- AgLa2C3O9F (P-6m2, No. 187): GGA-PBEsol (remark: without LO-TO splitting) highest Γ-point phonon frequency 1452 cm⁻¹
- TiPt2S3Se3 (Cm), -2.25% biaxial strain in the (001) plane, other dimensions held: r²SCAN+D3(BJ) (remark: without LO-TO splitting) highest Γ-point phonon frequency 414 cm⁻¹
- ZrPd3Au2 (Cmmm): GGA-PBEsol (remark: without LO-TO splitting) highest Γ-point phonon frequency 201 cm⁻¹
- Ca2Ag2Al (Immm, No. 71): HSE12s (remark: without LO-TO splitting) highest Γ-point phonon frequency 244 cm⁻¹
- zirconium monotelluride (P4/nmm, No. 129), (001) biaxial strain, ε = -1.2%: r²SCAN+D3(BJ) (remark: without LO-TO splitting) highest Γ-point phonon frequency 207 cm⁻¹
- Ti2Ag3 (C2/m, No. 12): SevenNet-l3i5 (machine-learned potential) (remark: without LO-TO splitting) highest Γ-point phonon frequency 210 cm⁻¹
- La2Ag2O5 (C2/m, No. 12), (100) biaxial strain, ε = -4.5%: GGA-PBEsol (remark: without LO-TO splitting) highest Γ-point phonon frequency 647 cm⁻¹
- TaSi2C3 (Imm2, No. 44): HSE (remark: without LO-TO splitting) highest Γ-point phonon frequency 797 cm⁻¹
- ScAlN2 (P4/nmm, No. 129), at p = 3 GPa: r²SCAN (remark: without LO-TO splitting) highest Γ-point phonon frequency 814 cm⁻¹
- zincblende zinc monoselenide (F-43m, No. 216), at p = 2 GPa: Stillinger-Weber (force field) (remark: without LO-TO splitting) highest Γ-point phonon frequency 347 cm⁻¹ [lab value: ZnSe (zincblende, F-43m) at ambient pressure: highest zone-centre phonon = 207 cm⁻¹ (Raman scattering)]
- SrCoS2O8 (C2/m, No. 12): PET-OMat-S (machine-learned potential) (remark: without LO-TO splitting) highest Γ-point phonon frequency 1158 cm⁻¹
- Hg5Cu (P4/mmm): GGA-PBEsol (remark: without LO-TO splitting) highest Γ-point phonon frequency 138 cm⁻¹